According to GGA-PBEsol, Ba2Se5S (C2) (remark: doubtful: the cell and its end members may not have kept one structure) has an E_mix (ref. BaS₃ and BaSe₃, both Aea2) of 22.96 meV per atom. According to GGA-PBEsol, In2AlSbAs2 (P3m1) (remark: doubtful: two programs disagree under PBEsol) has a lattice thermal conductivity in the c direction at 300 K of 6.456 W/(m K). At the HSE level, trigonal Ti₃PtZn₂ (#164) shows a DOS near EF (about ±0.2 eV) of 0.816 states/eV per atom. At the rev-vdW-DF2 level, rhombohedral CsNa₂Bi (#166) (remark: doubtful: it includes the strain energy of another functional's geometry) shows an E_form of -0.4 eV per atom. At the MS0 level, orthorhombic AgBC₄P₂N₂ (#35) shows a direction-averaged hole mass mh (harmonic mean) of 1.835 m₀. According to r2SCAN+D4, tetragonal InAl₂P₂As (#119) ((110) plane strained biaxially by -3%) has an atomic volume of 22 Å³ per atom. According to r2SCAN+D3(BJ)-ATM, rhombohedral ordered Cd₀.₇₅Zn₀.₂₅Se₀.₂₅Te₀.₇₅ (#160) (-2.25% biaxial strain parallel to (101̄0), zero out-of-plane strain) has an energy difference ΔE with respect to the unstrained lattice of 11.20 meV per atom and a mean in-plane stress σ∥ (positive = tensile) of -2.654 GPa. At the GGA-PBEsol level, monoclinic K₂SnHfSe₄ (#10) (shear strain of +2.25% between the [100] and [010] directions) shows an energy difference ΔE with respect to the unstrained lattice of 1.342 meV per atom and a τ of 0.700 GPa. At the BEEF-vdW level, hexagonal calcium monosulfide (#194) (+1% strain along [112̄0], no Poisson relaxation) shows an energy difference ΔE with respect to the unstrained lattice of 0.636 meV per atom and a uniaxial stress σ (positive in tension) of 0.972 GPa. At the PET-MAD-S 1.6 (machine-learned potential) level, Ti2WB2 (P4/mbm) shows a Hill-averaged shear modulus GH of 152.4 GPa, a Hill-averaged Young's modulus of 367.1 GPa, an elastic constant C11 of 425.8 GPa, an elastic constant C12 of 100.3 GPa, an elastic constant C13 of 110.5 GPa and an elastic constant C33 of 368.5 GPa. According to r²SCAN, triclinic AgBi₃S₆ (#2) (-0.8% [010] uniaxial strain) has an atomic volume of 25 Å³ per atom. According to BEEF-vdW, CuAg2C3N3S3 (Cm) has a calculated smallest direct gap of 2.457 eV. At the r²SCAN level, rhombohedral vanadium aluminium carbide (#160) shows an E_form of -0.6 eV per atom. In experiments on V2AlC (P63/mmc), the formation enthalpy is -188.3 kJ/mol (298 K, from measured equilibrium temperature). At the GGA-PBEsol level, aluminium antimonide ((110) plane strained biaxially by -0.75%) shows a calculated band gap Eg of 1.0 eV. Experimentally, unstrained AlSb (F-43m) has a band gap of 1.63 eV (300 K). According to GGA-PBEsol, KTlCu2Br4 (I222) has a calculated band gap Eg of 2.3 eV. At the r²SCAN level, monoclinic YSc₃O₈ (#8) ((010) plane strained biaxially by -0.8%) shows a static relative permittivity of 13. At the HSE level, K2NiF4-type Ca2SiO4 (I4/mmm) shows a calculated band gap Eg of 6.1 eV. At the HSE level, orthorhombic K₃Na₆As₂P (#71) ((010) plane strained biaxially by +1.5%) shows a unit-cell edge length a of 5.250 Å, a unit-cell parameter b of 7.228 Å, a c-axis lattice parameter of 15.74 Å, a ρ of 2.425 g cm⁻³, an average nearest-neighbour interatomic distance of 3.156 Å and a shortest center-to-vertex distance in the K coordination polyhedron of 3.158 Å. According to GGA-PBEsol, tetragonal CdTl₂Cl₂ (#139) has an average electron effective mass of 0.28 m₀. At the PBEsol+DMFT level, NbCd2Ag (P4/mmm) shows a maximum long-time d-shell magnetic moment in the paramagnetic phase of 0.187 Bohr magnetons, a maximum instantaneous local moment of a d shell of 1.804 Bohr magnetons and a quasiparticle mass enhancement 1/Z of 1.135. According to DFT-LDA, orthorhombic TiMo₃ (#71) has a DOS near EF (about ±0.4 eV) of 0.799 states/eV per atom. At the GGA-PBEsol level, PdSiTe (F-43m) (remark: without LO-TO splitting) shows a top zone-centre optical mode of 164 cm^-1. At the MACE-MPA-0 (machine-learned potential) level, tetragonal LaCeY₆Ag₄ (#139) shows a compression modulus of 44 GPa. At the AFQMC level, tetragonal lithium gallium diselenide (#115) shows a cohesive energy of 3.506 eV per atom.